We ran HSE06 on CuZn<sub>2</sub>GaTe<sub>4</sub> (I-42m, tetragonal) and found that its theoretical E<sub>g</sub> (direct) is 1.77 eV.

When BaCuScS3 (Cmcm) is calculated with HSE06, the theoretical E<sub>g</sub> (direct) is 2.04 eV, the ρ is 4.43 g cm⁻³ and the energy above the lowest-energy combination of other phases is -58 meV per atom. Measurements on BaCuScS3 (Cmcm) find a band gap of 2.06 eV (powder, diffuse reflection spectroscopy).

We ran HSE06 on Mg<sub>2</sub>BN<sub>2</sub>Br (C2/c, monoclinic) and found that its theoretical E<sub>g</sub> (direct) is 5.10 eV, its theoretical band gap in the presence of spin-orbit coupling is 4.62 eV, its ρ is 3.00 g cm⁻³ and its energy above the lowest-energy combination of other phases is 31 meV per atom. In the lab, Mg2BN2Br (monoclinic) shows a density of 3.004 g/cm³ (powder, X-ray density).

When ordered HgTe<sub>0.25</sub>S<sub>0.75</sub> (Pmn2<sub>1</sub>, orthorhombic) is calculated with HSE06, the theoretical E<sub>g</sub> (direct) is 0.28 eV.

We ran HSE06 on YBiO<sub>3</sub> (R3c, rhombohedral) and found that its theoretical E<sub>g</sub> (direct) is 4.33 eV. Experiment gives YBiO3 (defective fluorite-type cubic, Fm-3m) a smallest direct gap of 3.6 eV (film, spectroscopic ellipsometry and optical transmission).

When Cd<sub>4</sub>BeS<sub>5</sub> (I-4, tetragonal) is calculated with HSE06, the theoretical E<sub>g</sub> (direct) is 2.64 eV.

When KNbS<sub>2</sub> (P6<sub>3</sub>/mmc, hexagonal) is calculated with HSE06, the theoretical E<sub>g</sub> (direct) is 1.65 eV.

When cubic perovskite BaSnO<sub>3</sub> is calculated with HSE06, the theoretical E<sub>g</sub> (direct) is 2.95 eV. As measured, it has a smallest direct gap of 3.57 eV (cubic perovskite, single crystal, 300 K, STEM-EELS).

When InGaS<sub>3</sub> (Cmc2<sub>1</sub>, orthorhombic) is calculated with HSE06+D3, the theoretical E<sub>g</sub> (direct) is 3.00 eV, the theoretical band gap in the presence of spin-orbit coupling is 2.85 eV, the ρ is 4.34 g cm⁻³ and the energy above the lowest-energy combination of other phases is -10 meV per atom. Measurements on InGaS3 (P61) find a band gap of 2.73 eV (imaging spectroscopic ellipsometry).

We ran r2SCAN+U on ZnNiF<sub>5</sub> (C2/c, monoclinic) and found that its theoretical E<sub>g</sub> (direct) is 1.41 eV.

We ran HSE06 on rhombohedral Ca<sub>3</sub>SiO<sub>5</sub> (R3m, rhombohedral) and found that its theoretical E<sub>g</sub> (direct) is 4.82 eV.

When rhombohedral Bi2Se3 (R-3m) is calculated with HSE06, the theoretical E<sub>g</sub> (direct) is 0.88 eV. In experiments on it, the band gap is 0.27 eV (tetradymite, 298 K).

When Ag<sub>2</sub>ZnSiO<sub>4</sub> (Pc, monoclinic) is calculated with HSE06, the theoretical E<sub>g</sub> (direct) is 2.34 eV.

We ran HSE06 on BaBe<sub>2</sub>(BO<sub>3</sub>)<sub>2</sub> (Fddd, orthorhombic) and found that its theoretical E<sub>g</sub> (direct) is 7.51 eV.

We ran HSE06 on InSbTe (Pnma) and found that its theoretical E<sub>g</sub> (direct) is 1.02 eV.

When beta-MoSi2 (P6222) is calculated with HSE06, the theoretical E<sub>g</sub> (direct) is 1.11 eV.

We ran HSE06 on TlHClF (Ima2) and found that its theoretical E<sub>g</sub> (direct) is 3.78 eV.

We ran HSE06 on CaAl2Si2-type BaMg<sub>2</sub>As<sub>2</sub> and found that its theoretical E<sub>g</sub> (direct) is 2.16 eV.

We ran HSE06 on BeCdSn<sub>2</sub>As<sub>4</sub> (I-42m, tetragonal) and found that its theoretical E<sub>g</sub> (direct) is 0.67 eV.

When Ta2O5 (C2) is calculated with HSE06, the theoretical E<sub>g</sub> (direct) is 4.31 eV and the theoretical band gap in the presence of spin-orbit coupling is 3.80 eV. As measured, Ta2O5 (Amm2) has a band gap of 4.0 eV (powder, diffuse reflectance). As measured, Ta2O5 (phase not stated) has a band gap of 4.0 eV (n-type).

We ran HSE06 on Cu4HfTe4 (I-42m) and found that its theoretical E<sub>g</sub> (direct) is 2.29 eV.

When Cu<sub>2</sub>GaAlSeS<sub>3</sub> (P1, triclinic) is calculated with HSE06, the theoretical E<sub>g</sub> (direct) is 2.38 eV.

When As<sub>16</sub>S<sub>17</sub> (P1, triclinic) is calculated with HSE06, the theoretical E<sub>g</sub> (direct) is 2.53 eV.

We ran r2SCAN+rVV10 on stannite CuZn2GaSe4 (I-42m) and found that its theoretical E<sub>g</sub> (direct) is 1.08 eV.

We ran HSE06 on RbGe<sub>3</sub>As<sub>3</sub> (Pnma, orthorhombic) and found that its theoretical E<sub>g</sub> (direct) is 1.34 eV.

We ran HSE06+D3 on Sc<sub>2</sub>TeS<sub>2</sub> (P-3m1, trigonal) and found that its theoretical E<sub>g</sub> (direct) is 2.01 eV, its theoretical band gap in the presence of spin-orbit coupling is 1.51 eV, its ρ is 4.31 g cm⁻³ and its energy above the lowest-energy combination of other phases is 96 meV per atom.

When AuAsS (Pca21) is calculated with HSE06, the theoretical E<sub>g</sub> (direct) is 1.09 eV.

We ran r2SCAN+rVV10 on HgCd<sub>2</sub>S<sub>3</sub> (Cc, monoclinic) and found that its theoretical E<sub>g</sub> (direct) is 0.89 eV.

When Ca<sub>2</sub>LaSbO<sub>6</sub> (P2<sub>1</sub>/c, monoclinic) is calculated with HSE06, the theoretical E<sub>g</sub> (direct) is 5.77 eV.

When Ca<sub>2</sub>MnO<sub>4</sub> (I4/mmm, tetragonal) is calculated with r2SCAN, the theoretical E<sub>g</sub> (direct) is 1.37 eV.

When KMgAs (P4/nmm, tetragonal) is calculated with HSE06, the theoretical E<sub>g</sub> (direct) is 1.98 eV.

We ran HSE06 on α-P<sub>4</sub>S<sub>5</sub> and found that its theoretical E<sub>g</sub> (direct) is 3.23 eV.